Computed values

zirconium(IV) selenide (ZrSe2) in #29, (100) face, t_film = 10.0 Å by rSCAN -> VBM depth below vacuum 4.27 eV; vs measured: ZrSe2 (P-3m1): ionisation energy 6.12 eV (single crystal, (001) face, photoemission)
In2TeSe in #160, two-dimensional structure, 1L by HSE06@PBE (remark: doubtful) -> VBM depth below vacuum 5.65 eV
LaSH(100) surface in #129, t_film = 16.3 Å by revPBE+D3(BJ) -> VBM depth below vacuum 3.48 eV
Sn3S2Se4 in Cm, sheet, 2 layers by HSEsol (remark: doubtful) -> VBM depth below vacuum 6.44 eV
GaIn2As3(100) surface in #119, t_film = 4.2 Å by DFT-PBEsol -> VBM depth below vacuum 5.08 eV
BaSiN2 in Cmce, (001) surface, 11.3 Å film by RPBE -> VBM depth below vacuum 3.11 eV
In2SeS in #8, two-dimensional structure, 2-layer stack by DFT (LDA) (remark: doubtful) -> VBM depth below vacuum 6.05 eV
1T-hafnium(IV) selenide, two-dimensional structure, 2-layer stack by DFT-PBE -> VBM depth below vacuum 5.43 eV
Ge2N2O in Cmc21, (010) surface, 8.7 Å film by PBE0@PBE -> VBM depth below vacuum 7.84 eV
AlInN2(11-20) surface in #156, t_film = 6.6 Å by PBE+D4 -> VBM depth below vacuum 5.46 eV
wurtzite aluminium arsenide(11-20) surface, t_film = 8.0 Å by DFT-PBE -> VBM depth below vacuum 5.43 eV; vs measured: AlAs (F-43m): ionisation energy 6 eV
Al3BN4, two-dimensional structure by PBE+D3 -> VBM depth below vacuum 5.31 eV